Computed values

Task: estimate the GGA-PBEsol result for RhBa4AsBrCl (space group P2/m, no. 10) (+2% strain along the [010] axis, no transverse cell relaxation).
Answer: strain energy per atom 2.286 meV per atom and uniaxial stress (+ tensile, − compressive) 1.049 GPa

Q: What does HSE give for HfBaAs2 (space group R-3m, no. 166)?
A: The bulk modulus is 69 GPa.

Task: estimate the r²SCAN result for Ga5AsSb4 (space group I-4m2) (remark: without LO-TO splitting).
Answer: maximum zone-center phonon frequency (no LO-TO splitting) 245 cm-1

Q: What does PET-OMAD-S (machine-learned potential) give for In3V2Nb (space group C2/m, no. 12)?
A: The formation energy is 0.17 eV per atom.

Q: What does PET-OMAD-S (machine-learned potential) give for Ge2Si (space group Imm2)?
A: The isotropic average of the lattice thermal conductivity tensor at 300 K is 44.86 W m-1 K-1 and the direction-averaged lattice contribution to the thermal conductivity at 300 K with every element isotopically pure is 50.50 W m-1 K-1.

Q: What does PET-OMat-S (machine-learned potential) give for PbZn3S2Te2 (space group R3m)?
A: The second-order elastic constant C11 is 53.59 GPa, the second-order elastic constant C12 is 35.10 GPa, the second-order elastic constant C13 is 27.22 GPa, the second-order elastic constant C33 is 63.69 GPa and the second-order elastic constant C44 is -44.51 GPa.

Task: estimate the OFR2 result for SrCaSn (space group F-43m).
Answer: cell volume per atom 38.1 A^3/atom
In experiments on SrCaSn (Pnma), the volume is 35.12 Å³/atom (diffraction).

Q: What does HSE give for Ga4BSb5 (space group R3m, no. 160) (in the Al4BSb5 lattice)?
A: The calculated electronic band gap is 0.00 eV.

Task: estimate the r2SCAN+D3(BJ) result for TaPt2S3Se3 (space group P3m1) (-2.4% uniaxial strain along [1-100]) (remark: without LO-TO splitting).
Answer: maximum zone-center phonon frequency (no LO-TO splitting) 345 cm-1

Task: estimate the r²SCAN result for MnV3Zr2 (space group R-3m, no. 166).
Answer: unit-cell parameter a 5.302 angstrom, lattice constant c 11.72 angstrom, D_calc 6.814 g/cm^3 and average nearest-neighbour interatomic distance 2.610 angstrom

Task: estimate the r2SCAN+rVV10 result for PbHfSe3Te (space group P3m1, no. 156) ((0001)-plane biaxial strain: +2.4%).
Answer: calculated electronic band gap 0.00 eV

Task: estimate the r²SCAN result for AlLaSi2 (space group P-3m1, no. 164).
Answer: near-Fermi-level density of states (DOS, window half-width ≈ 0.2 eV) 0.290 states/eV per atom

Task: estimate the PET-OMat-S (machine-learned potential) result for CdMgC2N4 (space group R-3m, no. 166) (superlattice, 1/1 stacking).
Answer: formation energy -0.34 eV per atom

Task: estimate the PET-MAD-S 1.6 (machine-learned potential) result for Ag2Rb2SeTe (space group P-6m2, no. 187).
Answer: cell volume per atom 32.2 A^3/atom

Q: What does WC give for ZnInY4 (space group P4/mmm, no. 123)?
A: The formation energy is -0.30 eV per atom.

Task: estimate the r²SCAN result for AlGaHfTi (space group Pmmm, no. 47) (in the TiNbGaAl lattice).
Answer: lowest q = 0 optical phonon frequency ν_opt (minus sign if imaginary) 159.9 cm-1